DFT (r2SCAN) gives BaMn2As2 (P-3m1) (remark: without scattering by spins) a lattice thermal conductivity along a at 300 K by the Boltzmann equation in r2SCAN of 7.10 W/(m K), a lattice thermal conductivity along b at 300 K by the Boltzmann equation in r2SCAN of 7.10 W/(m K), a lattice thermal conductivity along c at 300 K by the Boltzmann equation in r2SCAN of 6.50 W/(m K), a mean lattice thermal conductivity with one isotope of each element at 300 K by the Boltzmann equation in r2SCAN of 6.93 W/(m K) and a lattice thermal conductivity in its best direction at 300 K by the Boltzmann equation in r2SCAN of 7.10 W/(m K).
DFT (r2SCAN) predicts that high-temperature BaSiO<sub>3</sub> has a lattice thermal conductivity along a at 300 K by the Boltzmann equation in r2SCAN of 2.41 W/(m K), a lattice thermal conductivity along b at 300 K by the Boltzmann equation in r2SCAN of 0.73 W/(m K), a lattice thermal conductivity along c at 300 K by the Boltzmann equation in r2SCAN of 0.83 W/(m K), a free path beyond which half of the heat is carried at 300 K by the Boltzmann equation in r2SCAN of 2.6 nm, a mean lattice thermal conductivity with one isotope of each element at 300 K by the Boltzmann equation in r2SCAN of 1.34 W/(m K) and a share of the heat-carrying phonons' scattering that is by four-phonon collisions at 300 K by the Boltzmann equation in r2SCAN of 23.1 %.
DFT (r2SCAN) gives scandium gallium oxide (ScGaO<sub>3</sub>) (Pnma) a lattice thermal conductivity along a at 300 K by the Boltzmann equation in r2SCAN of 4.98 W/(m K), a lattice thermal conductivity along b at 300 K by the Boltzmann equation in r2SCAN of 5.41 W/(m K), a lattice thermal conductivity along c at 300 K by the Boltzmann equation in r2SCAN of 4.82 W/(m K), a free path beyond which half of the heat is carried at 300 K by the Boltzmann equation in r2SCAN of 18.3 nm, a mean lattice thermal conductivity with one isotope of each element at 300 K by the Boltzmann equation in r2SCAN of 5.09 W/(m K) and a share of the heat-carrying phonons' scattering that is by four-phonon collisions at 300 K by the Boltzmann equation in r2SCAN of 10.6 %.
r2SCAN+rVV10 predicts that barium scandium bismuth oxide (BaSc<sub>2</sub>Bi<sub>2</sub>O) (P4/mmm) (remark: without scattering by electrons; metallic, and in good metals electrons carry most of the heat; the lattice part leaves out scattering by electrons, so may be too high) has a lattice thermal conductivity along a at 300 K by the Boltzmann equation in r2SCAN of 4.27 W/(m K), a lattice thermal conductivity along b at 300 K by the Boltzmann equation in r2SCAN of 4.27 W/(m K), a lattice thermal conductivity along c at 300 K by the Boltzmann equation in r2SCAN of 1.78 W/(m K), a mean lattice thermal conductivity with one isotope of each element at 300 K by the Boltzmann equation in r2SCAN of 3.45 W/(m K) and a lattice thermal conductivity in its best direction at 300 K by the Boltzmann equation in r2SCAN of 4.27 W/(m K).
DFT (r2SCAN) gives HgSiN<sub>2</sub> (Pna2<sub>1</sub>) a lattice thermal conductivity along a at 300 K by the Boltzmann equation in r2SCAN of 4.65 W/(m K), a lattice thermal conductivity along b at 300 K by the Boltzmann equation in r2SCAN of 5.56 W/(m K), a lattice thermal conductivity along c at 300 K by the Boltzmann equation in r2SCAN of 5.27 W/(m K), a free path beyond which half of the heat is carried at 300 K by the Boltzmann equation in r2SCAN of 24.6 nm, a mean lattice thermal conductivity with one isotope of each element at 300 K by the Boltzmann equation in r2SCAN of 5.23 W/(m K) and a share of the heat-carrying phonons' scattering that is by four-phonon collisions at 300 K by the Boltzmann equation in r2SCAN of 19.5 %.
DFT (r2SCAN) gives chalcopyrite CuGaTe2 (I-42d) a lattice thermal conductivity along a at 300 K by the Boltzmann equation in r2SCAN of 11.86 W/(m K), a lattice thermal conductivity along b at 300 K by the Boltzmann equation in r2SCAN of 11.86 W/(m K), a lattice thermal conductivity along c at 300 K by the Boltzmann equation in r2SCAN of 11.82 W/(m K), a free path beyond which half of the heat is carried at 300 K by the Boltzmann equation in r2SCAN of 175.7 nm, a mean lattice thermal conductivity with one isotope of each element at 300 K by the Boltzmann equation in r2SCAN of 12.09 W/(m K) and a share of the heat-carrying phonons' scattering that is by four-phonon collisions at 300 K by the Boltzmann equation in r2SCAN of 14.9 %. Experiment gives it a thermal conductivity of 6.7 W/(m K) (300 K, less the electrons' part, lattice part) and a thermal conductivity of 0.064 W/(cm K) (chalcopyrite).
DFT (r2SCAN) gives silver cadmium gallium sulfide (AgCd<sub>2</sub>GaS<sub>4</sub>) (Pmn2<sub>1</sub>) a lattice thermal conductivity along a at 300 K by the Boltzmann equation in r2SCAN of 1.99 W/(m K), a lattice thermal conductivity along b at 300 K by the Boltzmann equation in r2SCAN of 1.84 W/(m K), a lattice thermal conductivity along c at 300 K by the Boltzmann equation in r2SCAN of 2.11 W/(m K), a free path beyond which half of the heat is carried at 300 K by the Boltzmann equation in r2SCAN of 82.9 nm, a mean lattice thermal conductivity with one isotope of each element at 300 K by the Boltzmann equation in r2SCAN of 1.99 W/(m K) and a share of the heat-carrying phonons' scattering that is by four-phonon collisions at 300 K by the Boltzmann equation in r2SCAN of 24.3 %.
DFT (r2SCAN) predicts that RbCaSb (P4/nmm) has a lattice thermal conductivity along a at 300 K by the Boltzmann equation in r2SCAN of 1.69 W/(m K), a lattice thermal conductivity along b at 300 K by the Boltzmann equation in r2SCAN of 1.69 W/(m K), a lattice thermal conductivity along c at 300 K by the Boltzmann equation in r2SCAN of 0.93 W/(m K), a free path beyond which half of the heat is carried at 300 K by the Boltzmann equation in r2SCAN of 10.8 nm, a mean lattice thermal conductivity with one isotope of each element at 300 K by the Boltzmann equation in r2SCAN of 1.46 W/(m K) and a share of the heat-carrying phonons' scattering that is by four-phonon collisions in r2SCAN at 300 K of 16.8 %.